First-principles data

YSc3InN5 (Cm, no. 8) was studied in PET-OMAD-S+D3(BJ) (machine-learned potential), where its shear modulus (Hill average) equals 128.6 GPa, its Young's modulus (Hill average) equals 315.3 GPa, its Poisson's ratio (Hill average) equals 0.226, its longitudinal speed of sound in a polycrystal equals 7.936 km/s, its transverse speed of sound in a polycrystal equals 4.723 km/s and its elastic Debye temperature equals 684.4 K. Within SevenNet-l3i5 (machine-learned potential), CoNiAl (I4mm) (-1.5% uniaxial strain along [110]) (remark: doubtful: it relaxed to a cell whose proportions differ from the given one's by over 8%) is found to have an energy relative to the unstrained cell of 1.225 meV/atom and a uniaxial stress, positive in tension of -2.262 GPa. body-centered cubic Au was studied in PBE, where its volume equals 18 Å³ per atom. As measured, Au (Fm-3m) has a volume of 16.96 Å³/atom (diffraction). BiCoO3 (R3c, no. 161) (-1% (0001) biaxial strain) was studied in PBEsol (remark: doubtful: the average over energy may be far from the value at the Fermi level itself, and can even change the other way), where its density of states within about 0.2 eV of the Fermi level equals 0.335 states/eV per atom. Hf3TiSi4 (Cmmm) was studied in PBEsol, where its formation energy equals -0.6 eV per atom. spinel MgGa2O4 (Fd-3m) (-2% biaxial strain in the (001) plane) was studied in HSE06@PBE, where its calculated smallest direct gap equals 5.042 eV. BeHfSi (P63/mmc, no. 194) was studied in HSE06+D3(BJ), where its calculated band gap equals 0.0 eV. MnPtCo2Ni4 (Pmm2) (on the lattice of MnFeCo2Ni4) was studied in AM05, where its density of states within about 0.2 eV of the Fermi level equals 1.561 states/eV per atom, its spin polarisation near the Fermi level equals 1.73 % and its largest spin moment on one atom equals 1.991 μB. Within revTPSS, BiVSi2S2 (P4mm, no. 99) is found to have a density of states within about 0.2 eV of the Fermi level of 0.333 states/eV per atom, a spin polarisation near the Fermi level of 35.01 % and a largest spin moment on one atom of 1.210 μB. Ge2HfSnO6 (P4/mmm) was studied in PBEsol (remark: doubtful), where its hole mass (harmonic mean over directions) equals 1.666 m_e. Within PBE, PdIn (Pm-3m) is found to have a mean distance to the nearest neighbour of 2.857 Å, a lattice constant a of 3.299 Å and a mean distance from the Pd site to its 8 nearest neighbours of 2.857 Å. Experiment gives it a = 3.22 Å (CsCl type). Within EAM (force field), TaW (Cmmm) (+3% uniaxial strain along [100], other dimensions held) (remark: without LO-TO splitting) is found to have a highest zone-center phonon of 188 cm⁻¹.